Simulation summary

Compound & Space group & Functional & Volume [Å^3/atom] & observed \\
\hline
PrTiGe & P4/nmm & r2SCAN & 23.1 & volume = 22.24 Å³/atom (diffraction) \\
orthorhombic Ag$_2$CuCl$_2$F & Cmc2$_1$, no. 36 & r2SCAN+rVV10 & 17.9 & - \\
Sr2CeCrO6 & P21/c & r2SCAN+U & 13.6 & - \\
tetragonal Ag$_5$GaBr$_8$ & I$\bar{4}$m2, no. 119 & r2SCAN+rVV10 & 31.4 & - \\
monoclinic RbZnInBr$_4$ & P2$_1$/m, no. 11 & r2SCAN+rVV10 & 32.7 & - \\
tetragonal Na$_2$ZnSiS$_4$ & I$\bar{4}$, no. 82 & r2SCAN & 22.0 & - \\
tetragonal BaIn$_2$Ga$_2$ & I4/mmm, no. 139 & r2SCAN & 25.9 & - \\
orthorhombic TiCuGa & Cmcm, no. 63 & r2SCAN & 14.1 & - \\
Hf4Zr2In3N3 & C2/c & r2SCAN & 17.0 & - \\
monoclinic CsBeTiTe$_3$ & P2$_1$/m, no. 11 & r2SCAN+rVV10 & 31.8 & - \\
monoclinic AgAuSb$_4$ & P2/m, no. 10 & r2SCAN+rVV10 & 24.8 & - \\
Ba2PdAgAl6 & R-3m & r2SCAN & 23.6 & - \\
orthorhombic Y$_6$Rh$_5$Ir & Cmmm, no. 65 & r2SCAN & 19.9 & - \\
VMo2Pd8 & C2/m & r2SCAN & 14.8 & - \\
orthorhombic ScCo$_2$In & Pmma, no. 51 & r2SCAN & 16.6 & - \\
hexagonal Ti$_4$InC$_2$Sb & P$\bar{6}$m2, no. 187 & r2SCAN & 15.0 & - \\
TiNb2V2B6 & Cmmm & r2SCAN & 9.8 & - \\
monoclinic LiHf$_2$VF$_{11}$ & C2/m, no. 12 & r2SCAN+U & 13.6 & - \\
monoclinic Ba$_4$PtSBr$_2$ & P2/m, no. 10 & r2SCAN+rVV10 & 35.5 & - \\
orthorhombic Sc$_3$CoSb$_2$ & Pnma, no. 62 & r2SCAN & 21.3 & - \\
Zr5FeSn3 & P63/mcm & r2SCAN & 21.2 & - \\
ScMnFe & Imma & r2SCAN & 15.5 & - \\
triclinic C$_{26}$H$_{28}$Cl$_2$CuN$_4$Se$_4$ & P$\bar{1}$, no. 2 & r2SCAN+rVV10 & 10.8 & - \\
tetragonal Zr$_5$TiPd$_4$ & P4/mmm, no. 123 & r2SCAN & 18.9 & - \\
Ca3MnBr2Cl6 & C2/m & r2SCAN+U+rVV10 & 27.3 & - \\
hexagonal Fe$_2$Ge & P$\bar{6}$2m, no. 189 & r2SCAN & 12.5 & - \\
cubic Fr$_2$LiCmBr$_6$ & Fm$\bar{3}$m, no. 225 & r2SCAN+rVV10 & 34.3 & - \\
orthorhombic Ba$_3$In$_9$Sn$_2$ & Immm, no. 71 & r2SCAN & 30.4 & - \\
hexagonal DyPdSb & P6$_3$mc, no. 186 & r2SCAN & 22.3 & - \\
orthorhombic La$_2$CuScS$_5$ & Cmc2$_1$, no. 36 & r2SCAN & 21.2 & - \\
AgPb3Br6Cl2 & C2/m & r2SCAN+rVV10 & 32.7 & - \\
Y2WMnSi2C & Cm & r2SCAN & 16.9 & - \\